Calculated properties

fcc cobalt
functional: DFT (PBEsol)
volume: 10.4 Å³/atom
measured: volume = 11.13 Å³/atom (diffraction)

Zn$_{2}$GeSiN$_{4}$ in P2$_{1}$, +1% biaxial strain in the (001) plane
functional: PET-MAD-S 1.6 (machine-learned potential)
volume: 10.9 Å³/atom

barium indium phosphide BaInP in I4$_{1}$md, at 3 GPa
functional: PET-OMAD-S (machine-learned potential)
volume: 27.0 Å³/atom

GeSi$_{3}$C$_{4}$ in Cm, +2% biaxial strain in the (001) plane
functional: PET-MAD-S 1.6 (machine-learned potential)
volume: 11.5 Å³/atom

VPO$_{5}$ (vanadyl phosphate) in C2/c
functional: LAK
volume: 11.2 Å³/atom
measured: VPO5 (Pnma): volume = 11.87 Å³/atom (diffraction)

Zr3CN in R-3
functional: DFT (PBEsol)
volume: 14.6 Å³/atom

Sn$_{3}$GeSi$_{2}$N$_{8}$ in Pm, +0.75% biaxial strain in the (010) plane
functional: PET-OMat-S+D3(BJ) (machine-learned potential)
volume: 13.9 Å³/atom

tetragonal cesium superoxide in I4/mmm, +1% biaxial strain in the (001) plane
functional: r2SCAN meta-GGA
volume: 23.5 Å³/atom
measured: unstrained CsO2 (I4/mmm): volume = 24.55 Å³/atom (diffraction)

LiInO$_{2}$ (lithium indium oxide) in Cmmm
functional: DFT (PBEsol)
volume: 13.5 Å³/atom

yttrium gallium nitride Y$_{2}$GaN$_{3}$ in I4/mmm
functional: DFT (PBEsol)
volume: 13.1 Å³/atom

GdB$_{12}$ (gadolinium dodecaboride) in Fm-3m, +2% uniaxial strain along [110]
functional: MACE-MPA-0 (machine-learned potential)
volume: 8.3 Å³/atom

cesium yttrium chromium oxide CsYCr$_{2}$O$_{6}$ in P4/mmm
functional: PET-OMat-S (machine-learned potential)
volume: 12.1 Å³/atom

indium gallium aluminum phosphide In$_{2}$GaAlP$_{4}$ in R3m, at 1 GPa
functional: CHGNet 0.3.0 (machine-learned potential)
volume: 22.8 Å³/atom

In$_{2}$SeS in P3m1, P3m1 order with 33% unlike pairs
functional: PBE+D3(BJ)
volume: 27.9 Å³/atom

strontium palladium zinc silicide Sr₂PdZnSi₆ in Cm, #8, pressurized to 10 GPa
functional: PET-OMat-S (machine-learned potential)
volume: 17.3 Å³/atom

NbP (niobium phosphide) in I4$_{1}$md
functional: DFT (PBE)
volume: 16.0 Å³/atom

aluminum indium arsenide Al$_{3}$InAs$_{4}$ in P-43m
functional: r2SCAN+D3(BJ)
volume: 23.8 Å³/atom

cobalt nickel silicide Co$_{3}$NiSi$_{8}$ in C2/m, +1% uniaxial strain along [010]
functional: r2SCAN meta-GGA
volume: 12.6 Å³/atom

tungsten molybdenum nitride WMoN$_{2}$ in P-3m1
functional: DFT (PBEsol)
volume: 9.9 Å³/atom

calcium magnesium zinc arsenide CaMgZn$_{4}$As$_{4}$ in P2/m, -3.6% biaxial strain in the (001) plane
functional: DFT (PBEsol)
volume: 18.6 Å³/atom

Heusler MnCo$_{2}$Ge
functional: DFT (PBE)
volume: 11.8 Å³/atom

TiSiO$_{4}$ (titanium orthosilicate) in Cmmm, +1% biaxial strain in the (010) plane
functional: PET-MAD-S 1.6 (machine-learned potential)
volume: 9.2 Å³/atom

La2TiFeO6 in Amm2
functional: MACE-MPA-0 (machine-learned potential)
volume: 20.8 Å³/atom

Sr2VSnS6 in P-3m1
functional: DFT (PBEsol)
volume: 22.1 Å³/atom